Calculated properties

When zinc-blende GaAs (F-43m) is calculated with DFT (PBEsol) (remark: without LO-TO splitting), the top zone-centre optical mode is 262 1/cm. As measured, it has a highest zone-centre phonon of 269 cm⁻¹ (far-infrared ellipsometry).

We ran DFT (PBE) on HfSi4C5 (I-4m2) (remark: without LO-TO splitting) and found that its top zone-centre optical mode is 859 1/cm.

We ran PET-OMat-S (machine-learned potential) on TiMoIr4 (F-43m) (remark: without LO-TO splitting) and found that its top zone-centre optical mode is 289 1/cm.

When Cu2InAlO4 (C2/m) is calculated with DFT (PBE) (remark: without LO-TO splitting), the top zone-centre optical mode is 680 1/cm.

When InGa<sub>2</sub>PAs<sub>2</sub> (P3m1) (+1% [11-20] uniaxial strain) is calculated with DFT (PBE) (remark: without LO-TO splitting), the top zone-centre optical mode is 312 1/cm.

We ran EAM (force field) on CoPtPd (P3m1) (remark: without LO-TO splitting) and found that its top zone-centre optical mode is 248 1/cm.

When InGaAl2P4 (P-4m2) is calculated with DFT (PBE) (remark: without LO-TO splitting), the top zone-centre optical mode is 443 1/cm.

We ran DFT (PBEsol) on K<sub>5</sub>AgSe<sub>3</sub> (P-62m) (remark: without LO-TO splitting) and found that its top zone-centre optical mode is 173 1/cm.